Formula & Symmetry & System & Theory & Remark & Highest phonon wavenumber at q = 0 (without LO–TO splitting) [cm-1] & experimental value \\
\hline
L12 PaIr$_3$ & - & -2.4% biaxial strain in the (001) plane & PBEsol & without LO-TO splitting & 189 & - \\
trigonal tellurium & - & +3.6% uniaxial strain along [0001], other dimensions held & PET-MAD-S 1.6 (machine-learned potential) & without LO-TO splitting & 135 & unstrained Te (P3221): highest zone-centre phonon = 142 cm⁻¹ (Raman) \\
GeSi$_5$ & P2/m, #10 & - & GFN1-xTB (tight binding) & without LO-TO splitting & 446 & - \\
alpha-LiAlO2 & R-3m & +1.6% uniaxial strain along [1-100] & CHGNet 0.3.0+D3(BJ) (machine-learned potential) & without LO-TO splitting & 642 & - \\
ZrWO$_5$ & I4mm, #107 & - & PET-OMat-S (machine-learned potential) & without LO-TO splitting & 977 & - \\
AlGa & P4/mmm & at 4 GPa & LDA & without LO-TO splitting & 261 & - \\
GaAl2Sb3 & P3m1 & - & PET-OMAD-S+D3(BJ) (machine-learned potential) & without LO-TO splitting & 335 & - \\
Li$_2$MnTa$_3$O$_8$ & R3m, #160 & - & MACE-MPA-0 (machine-learned potential) & without LO-TO splitting & 705 & - \\